Computed values

We ran r2SCANh on Li4TeO5 in I4/m and found that its formation enthalpy is -1.89 eV/atom.

When (PCl4)(Cl2)(Br3) in P1 is calculated with r2SCAN+D4, the formation enthalpy is -0.48 eV/atom.

When F2GeK2O2 in I4/mmm is calculated with DFT (r2SCAN), the formation enthalpy is -2.32 eV/atom.

When Co2Ge2Pr in I4/mmm (no spin) is calculated with DFT-PBE, the formation enthalpy is -0.57 eV/atom.

When Ta3Co2PtSn3 in Imm2 is calculated with DFT (r2SCAN), the formation enthalpy is -0.26 eV/atom.

When BaO8P2V in C2/m is calculated with r2SCAN+U, the formation enthalpy is -2.81 eV/atom.

We ran r2SCAN+rVV10 on Hg2PrTe4Tl in P-3m1 and found that its formation enthalpy is -0.66 eV/atom.

We ran DFT (r2SCAN) on KMnO2 in C2/m and found that its formation enthalpy is -1.89 eV/atom.

We ran DFT (r2SCAN) on LiRhSi in P63/mmc and found that its formation enthalpy is -0.62 eV/atom.

When InNi2SbZr2 in P-4m2 is calculated with DFT-PBE, the formation enthalpy is -0.63 eV/atom.

We ran DFT (r2SCAN) on Li4ReO5 in I4/m and found that its formation enthalpy is -2.08 eV/atom.

When CuCoF6 in P21/c is calculated with DFT (r2SCAN), the formation enthalpy is -1.91 eV/atom.

We ran r2SCAN+U on Cr2F6Na in Cccm and found that its formation enthalpy is -2.83 eV/atom.

We ran DFT (r2SCAN) on B2 ScAg in Pm-3m and found that its formation enthalpy is -0.27 eV/atom. In the lab, ScAg (Pm-3m) shows a formation enthalpy of -52.5 kJ/mol, or -0.272 eV/atom.

When FOSm in P6_3mc is calculated with vdW-DF-cx, the formation enthalpy is -3.77 eV/atom.

We ran DFT-PBE on VP2O7 in C2/c and found that its formation enthalpy is -2.18 eV/atom.

When V4O9 in Cm is calculated with DFT (r2SCAN), the formation enthalpy is -2.49 eV/atom.

We ran DFT (r2SCAN) on As4Ba2Mn3Zn in C222 and found that its formation enthalpy is -0.94 eV/atom.

When CsFHg in P4/nmm is calculated with r2SCAN+rVV10, the formation enthalpy is -1.85 eV/atom.

We ran DFT (r2SCAN) on Al5NiScSi in R3m and found that its formation enthalpy is -0.29 eV/atom.

We ran DFT (r2SCAN) on HfMn6Sn4As2 in P6/mmm and found that its formation enthalpy is -0.18 eV/atom.

When TmOCl in P4/nmm is calculated with DFT-PBE, the formation enthalpy is -3.10 eV/atom. Experiment gives TmOCl (phase not stated) a formation enthalpy of -3.411 eV/atom (single crystal, 298 K).

We ran r2SCAN+rVV10 on Cd4RbSb3 in Cmcm and found that its formation enthalpy is -0.25 eV/atom.

We ran r2SCAN+rVV10 on InTe3Tl3 in P-1 and found that its formation enthalpy is -0.38 eV/atom.